[PBEsol] Al4PAs2Sb (#6), under biaxial strain of -2.25% in the (010) plane: atomic volume = 23.0 Å³ per atom
[PBEsol] Be12Zr (I4/mmm): atomic volume = 9.0 Å³ per atom
[PBEsol] SnSi3O8 (#5), under an applied pressure of 9 GPa: atomic volume = 11.3 Å³ per atom
[LDA] IrCu2 (#139): atomic volume = 12.0 Å³ per atom
[PBE] GeSi9 (#160): atomic volume = 20.7 Å³ per atom
[EAM (force field)] AuCuAl4 (#66), uniaxially strained by +1.2% along [100]: atomic volume = 17.3 Å³ per atom
[SevenNet-l3i5 (machine-learned potential)] VSO5 (Pnma): atomic volume = 13.6 Å³ per atom [measured: volume = 11.70 Å³/atom (292 K, diffraction)]
[r2SCAN] Zn3Sb2 (Pn-3m): atomic volume = 24.8 Å³ per atom
[CHGNet 0.3.0 (machine-learned potential)] Pb8S7Se (P2/m): atomic volume = 27.6 Å³ per atom
[PBE+D3(BJ)] α-As, pressure: 2 GPa, input structure: R-3m: atomic volume = 20.2 Å³ per atom [measured: As (R-3m) at ambient pressure: volume = 21.53 Å³/atom (diffraction)]
[PBE] SnSi4C5 (#160), under biaxial strain of +1.5% in the (0001) plane: atomic volume = 11.9 Å³ per atom
[r2SCAN+D4] Mg3H4O5 (#164): atomic volume = 8.1 Å³ per atom
[GFN1-xTB (tight binding)] W3MoS7Se (#156) (remark: doubtful: it relaxed to a cell whose proportions differ from the given one's by over 8%): atomic volume = 17.3 Å³ per atom
[MACE-MPA-0 (machine-learned potential)] Ca4PBiO (I4mm): atomic volume = 25.1 Å³ per atom
[PBE+U] Ba3Mn2WO9 (#194): atomic volume = 14.1 Å³ per atom
[PBE] WVC2 (#156): atomic volume = 12.2 Å³ per atom
[MACE-MPA-0 (machine-learned potential)] K2PbSiTe4 (#12): atomic volume = 34.0 Å³ per atom
[PBE+D3(BJ)] 1T-TiTe2, under an applied pressure of 4 GPa: atomic volume = 23.3 Å³ per atom [measured: TiTe2 (P-3m1) at ambient pressure: volume = 26.76 Å³/atom (diffraction)]
[PBE] TiReGe (P-62m), +1% uniaxial strain along [11-20]: atomic volume = 15.3 Å³ per atom
[SevenNet-0 (machine-learned potential)] SmKO2 (P63/mmc): atomic volume = 20.3 Å³ per atom
[r2SCAN] PbTe (Fm-3m): atomic volume = 34.9 Å³ per atom [measured: volume = 33.61 Å³/atom (298 K, diffraction)]
[PBE] CdZnSn2O6 (#146): atomic volume = 12.7 Å³ per atom
[r2SCAN] Ta3AlC2 (P63/mmc), -1.5% uniaxial strain along [0001]: atomic volume = 13.1 Å³ per atom [measured: unstrained Ta3AlC2 (P63/mmc): volume = 13.18 Å³/atom (293 K, diffraction)]
[MACE-MPA-0 (machine-learned potential)] AgLiSO4 (#173): atomic volume = 13.4 Å³ per atom
[MS2] InAl2GaPAs3 (#6), under biaxial strain of +1.5% in the (001) plane: atomic volume = 24.0 Å³ per atom
[rigid-ion Morse (force field)] BaFe2ZrO6 (#146): atomic volume = 12.3 Å³ per atom
[PBE] In4GaSb5 (#44), uniaxially strained by +2.4% along [001]: atomic volume = 35.4 Å³ per atom
[PET-MAD-S 1.6 (machine-learned potential)] NbMoAs4 (#8), uniaxially strained by +1.2% along [010]: atomic volume = 17.9 Å³ per atom
[PBEsol] HTaO3 (R-3): atomic volume = 11.3 Å³ per atom
[PBE+D3] Al2SeS (#160): atomic volume = 23.3 Å³ per atom
[PET-MAD-S 1.6 (machine-learned potential)] GaAl5P6 (#8), under biaxial strain of +2% in the (100) plane: atomic volume = 20.9 Å³ per atom
[r2SCAN] Sn3Si2 (Cm), -3% biaxial strain in the (001) plane: atomic volume = 27.4 Å³ per atom